{"compound": "ZrHf3S8", "space_group": "P-4m2", "method": "GGA-PBE", "average electron effective mass [mₑ]": 0.49}
{"compound": "CdZnSn2O6", "space_group": "R3", "system": "+1% biaxial strain in the (0001) plane, other dimensions held", "method": "GGA-PBEsol", "calculated min. direct gap [eV]": 1.171}
{"compound": "CdSnO3", "space_group": "C2/m", "system": "-2.4% biaxial strain in the (001) plane", "method": "GGA-PBE", "calculated min. direct gap [eV]": 0.470, "experiment": "unstrained CdSnO3 (Pnma): band gap = 3.0 eV (powder)"}
{"compound": "ZrHf4S10", "system": "two-dimensional crystal, uniaxial strain εyy = +2%, y in-plane and ⊥ shortest lattice vector", "method": "LDA", "in-plane strain perpendicular to the loading direction [%]": -0.329}
{"compound": "tetragonal strontium acetylide", "space_group": "I4/mmm", "method": "GGA-PBEsol", "lowest zone-center optical phonon frequency (negative if imaginary) [cm-1]": 194.8, "⟨ε∞⟩": 3.721, "direction-averaged n(0)": 1.929, "ne − no": 0.200}
{"compound": "cinnabar-type mercury(II) telluride", "method": "r2SCAN+D3(BJ)", "calculated VBM–CBM gap [eV]": 0.73, "experiment": "HgTe (phase not stated): band gap = 0.0 eV (zero-gap material)"}
{"compound": "AgLaO2", "space_group": "R-3m", "method": "LDA", "remark": "without LO-TO splitting", "highest Γ-point phonon frequency [cm-1]": 606}
{"compound": "KF", "space_group": "Fm-3m", "method": "LDA", "ρ [g cm⁻³]": 2.815, "average nearest-neighbor distance [Å]": 2.578, "unit-cell parameter a [Å]": 5.156, "⟨dNN⟩ (K site, 6-fold coordination) [Å]": 2.578, "experiment": "density = 2.48 g/cm³ (carobbiite), a = 5.344 Å (NaCl structure, 298 K)"}
{"compound": "Sr2AlTaO6", "space_group": "P4/mmm", "system": "+1.5% biaxial strain in the (110) plane", "method": "r²SCAN", "unit-cell parameter a [Å]": 3.944, "lattice parameter c [Å]": 7.930, "ρ [g cm⁻³]": 6.452, "average nearest-neighbor distance [Å]": 2.101, "minimum first-shell coordination distance d_min of Ta [Å]": 1.972, "longest center-to-vertex distance in the Ta coordination polyhedron [Å]": 1.978}
{"compound": "HfS2", "space_group": "P63mc", "method": "rev-vdW-DF2", "V/N [Å3/atom]": 22.3}
{"compound": "Cs6NiCdO2", "space_group": "P-6m2", "system": "-1.5% biaxial strain in the (10-10) plane, other dimensions held", "method": "GGA-PBEsol", "net spin moment [μB per atom]": 0.10}
{"compound": "Au2CuSn3", "space_group": "P63/mcm", "system": "+3% biaxial strain in the (0001) plane", "method": "GGA-PBEsol", "V/N [Å3/atom]": 22.0}
{"compound": "MoZr3C4", "space_group": "C2/m", "system": "uniaxial strain ∥ [001]: +3%", "method": "MACE-MPA-0 (machine-learned potential)", "ΔE vs. the undeformed cell [meV/atom]": 13.67, "applied uniaxial stress (σ > 0 for tension) [GPa]": 11.56}
{"compound": "Mo2W2Se3Te5", "space_group": "Pm", "system": "(001)-plane biaxial strain: +0.75%", "method": "r2SCAN+rVV10", "electronic density of states near the Fermi level (within about 0.4 eV) [states/eV per atom]": 0.259}
{"compound": "ZrW2N3", "space_group": "P3m1", "system": "lattice fixed to that of W2MoN3", "method": "r2SCAN+D3(BJ)+SOC", "electronic density of states near the Fermi level (within about 0.4 eV) [states/eV per atom]": 0.441}
{"compound": "AlCo2Mo", "space_group": "Fm-3m", "system": "+3% axial strain along [001] at fixed cross-section", "method": "LDA", "average nearest-neighbor distance [Å]": 2.521, "minimum first-shell coordination distance d_min of Al [Å]": 2.521, "longest center-to-vertex distance in the Al coordination polyhedron [Å]": 2.521}
{"compound": "TiNi2Zn", "space_group": "Pmmm", "method": "GGA-PBE", "ΔEf [eV atom⁻¹]": -0.36}
{"compound": "ZrSnO4", "space_group": "Cmmm", "method": "GGA-PBEsol", "remark": "without LO-TO splitting", "highest Γ-point phonon frequency [cm-1]": 746}
{"compound": "MoTaN2", "space_group": "P-6", "system": "uniaxial strain ∥ [11-20]: +2%", "method": "GGA-PBE", "electronic density of states near the Fermi level (within about 0.4 eV) [states/eV per atom]": 0.468, "ΔE vs. the undeformed cell [meV/atom]": 3.947, "applied uniaxial stress (σ > 0 for tension) [GPa]": 5.686}
{"compound": "TiZrHfN3", "space_group": "P3m1", "system": "uniaxial strain ∥ [0001]: -0.5%", "method": "GGA-PBE", "unit-cell parameter a [Å]": 3.173, "lattice parameter c [Å]": 7.673, "ρ [g cm⁻³]": 8.924, "average nearest-neighbor distance [Å]": 2.211, "minimum first-shell coordination distance d_min of N [Å]": 2.161, "longest center-to-vertex distance in the N coordination polyhedron [Å]": 2.308}
{"compound": "AgCu3Br4", "space_group": "P-43m", "system": "(001)-plane biaxial strain: -2%", "method": "LDA", "calculated min. direct gap [eV]": 0.229}
{"compound": "YGaN2", "space_group": "P3m1", "method": "GGA-PBE", "remark": "doubtful", "mh* (harmonic average over directions) [mₑ]": 1.742}
{"compound": "V3TiO8", "space_group": "P2/m", "system": "(001)-plane biaxial strain: -2.25%", "method": "SCAN", "electronic density of states near the Fermi level (within about 0.4 eV) [states/eV per atom]": 0.359, "spin polarization near EF [%]": 98.68, "maximum site-projected spin moment [μ_B]": 1.231}
{"compound": "chromium(III) nitride", "space_group": "Fm-3m", "system": "lattice fixed to that of NbN", "method": "GGA-PBE", "electronic density of states near the Fermi level (within about 0.2 eV) [states/eV per atom]": 0.539, "spin polarization near EF [%]": 79.73, "maximum site-projected spin moment [μ_B]": 3.090, "experiment": "unstrained CrN (Fm-3m): ordered moment = 2.4 μB (for Cr, in the orthorhombic phase below the Néel point, by neutron diffraction)"}
{"compound": "Nb2Zr2HfN5", "space_group": "R3m", "system": "uniaxial strain ∥ [0001]: +1%", "method": "GGA-PBE", "electronic density of states near the Fermi level (within about 0.2 eV) [states/eV per atom]": 0.359, "ΔE vs. the undeformed cell [meV/atom]": 0.961, "applied uniaxial stress (σ > 0 for tension) [GPa]": 2.891}
{"compound": "PtMnTe2", "space_group": "Imm2", "method": "GGA-PBEsol", "V/N [Å3/atom]": 21.1}
{"compound": "Bi2NbO6", "space_group": "Pbca", "system": "at 5 gigapascals", "method": "GGA-PBEsol", "electronic density of states near the Fermi level (within about 0.4 eV) [states/eV per atom]": 0.382}
{"compound": "In7NP6", "space_group": "Imm2", "system": "+3.6% shear strain between [010] and [001]", "method": "GFN1-xTB (tight binding)", "ΔE vs. the undeformed cell [meV/atom]": 3.345, "shear component of the stress tensor [GPa]": 1.183}
{"compound": "GePbCSn", "space_group": "Pmm2", "method": "GGA-PBEsol", "electronic density of states near the Fermi level (within about 0.2 eV) [states/eV per atom]": 0.331, "average Fermi velocity [10⁵ m/s]": 6.522}
{"compound": "Cd3STe2", "space_group": "I4/mmm", "method": "r²SCAN", "ρ [g cm⁻³]": 6.647, "average nearest-neighbor distance [Å]": 2.789, "unit-cell parameter a [Å]": 4.172, "lattice parameter c [Å]": 17.93, "⟨dNN⟩ (Cd site, 6-fold coordination) [Å]": 2.968}
{"compound": "Au3AgS2", "space_group": "C2/m", "method": "GGA-PBE", "V/N [Å3/atom]": 23.2}
{"compound": "FeLiP", "space_group": "P4/nmm", "method": "r²SCAN", "unit-cell parameter a [Å]": 3.672, "lattice parameter c [Å]": 5.836, "ρ [g cm⁻³]": 3.958, "average nearest-neighbor distance [Å]": 2.333, "experiment": "a = 3.694, c = 6.045 Å (tetragonal Cu2Sb type, powder X-ray diffraction)"}